DFT results

[DFT-PBEsol] SnMo3Se8 [R-3]: compression modulus = 96 GPa
[hybrid DFT (HSE06)] NbTa2C2 [R-3m], on the lattice of NbV2C2: electronic DOS in a window of about ±0.2 eV centered on the Fermi energy = 0.196 states/eV per atom
[N12] ZrTi3C2 [Pm]: electronic DOS in a window of about ±0.2 eV centered on the Fermi energy = 0.573 states/eV per atom
[DFT-PBEsol] HfReSn2S8 [C2/m]: formation energy = -0.7 eV per atom
[SCAN+rVV10] TlGe2Sb [I-42d]: calculated band gap = 0.0 eV
[DFT (LDA)] KAgC2 [P4/mmm], -1.5% isotropic strain within the (110) plane (remark: without LO-TO splitting): highest-frequency Γ mode without LO–TO splitting = 2061 cm-1; vs experiment: unstrained KAgC2 (P4/mmm): highest zone-centre phonon 1963 cm⁻¹ (Raman)
[DFT-PBEsol] Ca4PSbO [I4mm] (remark: doubtful): average electronic part of the relative permittivity = 8.678, polarization-averaged long-wavelength refractive index = 2.946
[DFT-PBEsol] BaAuGa3 [I4mm]: formation energy = -0.6 eV per atom
[optPBE-vdW] MgHfPtZn [F-43m], pressure: 10 GPa: mean atomic volume = 16 Å³ per atom
[LAK] Mg4IrAgSn2 [P-6m2]: electronic DOS in a window of about ±0.2 eV centered on the Fermi energy = 0.208 states/eV per atom
[MACE-MPA-0 (machine-learned potential)] Sc6In2GaS3 [C2/m]: formation energy = -1.2 eV per atom
[TASK] CoAu2CuSn2 [Immm], +1.5% axial strain along [100] at fixed cross-section (remark: not the ground state; doubtful: the run may have ended in a false, metastable or unconverged electronic or spin state): net magnetization = 0.3 μB/atom